First-principles data

| compound | symmetry | case | functional | result | experiment |
|---|---|---|---|---|---|
| Heusler Ni2FeSi | - | - | PBEsol | cell volume per atom 10.8 Å³ per atom | - |
| ZrSnS3 | #160 | - | r²SCAN | cell volume per atom 26.3 Å³ per atom | ZrSnS3 (Pnma): volume = 23.63 Å³/atom (295 K, diffraction) |
| CdI2 | - | two-dimensional structure, -1% biaxial strain in its plane | LDA | electron effective mass m* 0.42 m_e | - |
| Hf3SiO8 | #65 | - | PBE | calculated band gap Eg 2.85 eV | - |
| AlPtW6 | #200 | +1.5% biaxial strain in the (001) plane | EAM (force field) | strain-induced change in total energy 13.13 meV per atom; mean in-plane normal stress in the tension-positive convention 8.291 GPa | - |
| HfTiO4 | C2/m | +2.4% biaxial strain in the (001) plane | MACE-MPA-0 (machine-learned potential) | strain-induced change in total energy 10.56 meV per atom; mean in-plane normal stress in the tension-positive convention 5.269 GPa | - |
| rutile-type RuO2 | - | -0.5% uniaxial strain along [001] | GFN1-xTB (tight binding) | strain-induced change in total energy 0.296 meV per atom; uniaxial tensile stress (negative in compression) -1.319 GPa | - |
| SnSi7 | P3m1 | +3.6% uniaxial strain along [0001] | BLYP | density of states within about 0.2 eV of the Fermi energy 0.100 states/eV per atom | - |
| IrCo2Si6 | #139 | on the lattice of Co2NiSi6 | PBE | mean nearest-neighbour (NN) spacing 2.294 Å; average nearest-neighbor distance at the 8-coordinate Ir site 2.421 Å | - |
| ordered W0.5Mo0.5S2 | - | two-dimensional structure, +1% biaxial strain in its plane | HSE06@PBE | calculated band gap Eg 2.08 eV | - |
| TaWAl6 | P4/mmm | - | PET-MAD-S 1.6 (machine-learned potential) | formation energy from the elements -0.29 eV atom⁻¹ | - |
| Zr2PbSrO6 | #123 | - | PBE | cell volume per atom 14.6 Å³ per atom | - |
| ordered BiSbSe1.5S0.5Te | #160 | - | PBE+D3(BJ) | electron effective mass m* 0.13 m_e | - |
| ordered PbS0.2Se0.4Te0.4 | #160 | +1.2% biaxial strain in the (0001) plane | optB88-vdW | hole eff. mass (directional harmonic avg.) 0.147 m_e; strain-induced change in total energy 1.875 meV per atom; mean in-plane normal stress in the tension-positive convention 0.784 GPa | - |
| Ti2HfCN2 | I4mm | +2.4% biaxial strain in the (001) plane, other dimensions held | PBEsol | mean nearest-neighbour (NN) spacing 2.118 Å; minimum first-shell distance around Hf 2.222 Å; maximum first-shell Hf–neighbour separation r_max 2.237 Å | - |
| MoZrSnSe6 | #156 | - | rSCAN | density of states within about 0.2 eV of the Fermi energy 0.232 states/eV per atom | - |